Within revTPSS, Ge2TeS3 (C2) (+0.5% uniaxial strain along [010]) is found to have a V/N of 25.3 A^3/atom.

Cu7W (Fm-3m, #225) was studied in DFT (PBEsol), where its V/N equals 12.1 A^3/atom.

Ta5TiGe3 (R3, #146) ((0001)-plane biaxial strain: +0.8%) was studied in HSE06 hybrid DFT, where its V/N equals 18.0 A^3/atom.

ZnBa3P2O (P4/mmm, #123) (at 4.5 GPa) was studied in MACE-MPA-0 (machine-learned potential), where its V/N equals 27.9 A^3/atom.

Within PET-MAD-S 1.6 (machine-learned potential), CSi2 (P3m1, #156) is found to have a V/N of 12.7 A^3/atom.

Within HSE06 hybrid DFT, ordered Cd0.25Zn0.5Hg0.25Se0.75Te0.25 (Cm, #8) (ordering with Cm symmetry, 50% of pairs unlike) is found to have a V/N of 27.5 A^3/atom.

W2NbS3Te3 (Cm, #8) was studied in r²SCAN+D3(BJ), where its V/N equals 22.6 A^3/atom.

Within r2SCAN meta-GGA, ordered Ba0.5Sr0.5ZnSn (P-3m1, #164) is found to have a V/N of 29.9 A^3/atom.

HfZr2Cu (P4/mmm) was studied in DFT (PBEsol), where its V/N equals 19.3 A^3/atom.

Zn2OCl2 (Fddd, #70) (+0.5% uniaxial strain parallel to [001]) was studied in r2SCAN meta-GGA, where its V/N equals 16.9 A^3/atom.

Within GAM, TaMnCoAl (F-43m) is found to have a V/N of 13.0 A^3/atom.

Within MACE-MPA-0 (machine-learned potential), TcCsF6 (R-3m, #166) is found to have a V/N of 20.4 A^3/atom.

Within DFT (PBEsol), hcp ruthenium (P63/mmc, #194) ((0001)-plane biaxial strain: +0.8%) is found to have a V/N of 13.5 A^3/atom. When unstrained Ru (P63/mmc) is measured, the volume is 13.57 Å³/atom (diffraction).

Within vdW-DF-cx, C14H10Br4FeS9 (P-1, #2) (at 4 GPa) is found to have a V/N of 12.9 A^3/atom. When C14H10Br4FeS9 (P-1) at ambient pressure is measured, the volume is 16.32 Å³/atom (296 K, diffraction).

Cr2AlTiN4 (Pmm2, #25) (at 4.5 GPa) was studied in PET-OMat-S (machine-learned potential), where its V/N equals 8.8 A^3/atom.

Within HSE06 hybrid DFT, Bi9Cd4Sr9 (Pbam, #55) ((010)-plane biaxial strain: +1%) is found to have a V/N of 35.6 A^3/atom.

Within r2SCAN meta-GGA, PtSnTe4 (Imma, #74) is found to have a V/N of 31.9 A^3/atom.

Within r2SCAN meta-GGA, ordered SnS0.2Te0.8 (Imm2, #44) (at 4 GPa) is found to have a V/N of 28.9 A^3/atom.

Within GFN1-xTB (tight binding), Sn2Si7C (R3m, #160) is found to have a V/N of 21.2 A^3/atom.

Within PET-MAD-S 1.6 (machine-learned potential), RhRb3ClF5 (Cm, #8) is found to have a V/N of 23.1 A^3/atom.

Within SOGGA, Mn3Ge (P63/mmc, #194) (at 12 GPa) is found to have a V/N of 10.9 A^3/atom.

Ga3PdLa2 (Fmmm, #69) was studied in PET-OMat-S (machine-learned potential), where its V/N equals 23.7 A^3/atom.

Within DFT (PBEsol), GaNiZr (P-62m, #189) is found to have a V/N of 15.3 A^3/atom.

Ga4In3SbAs6 (Cm, #8) ((001)-plane biaxial strain: -1%) was studied in DFT (PBEsol), where its V/N equals 25.5 A^3/atom.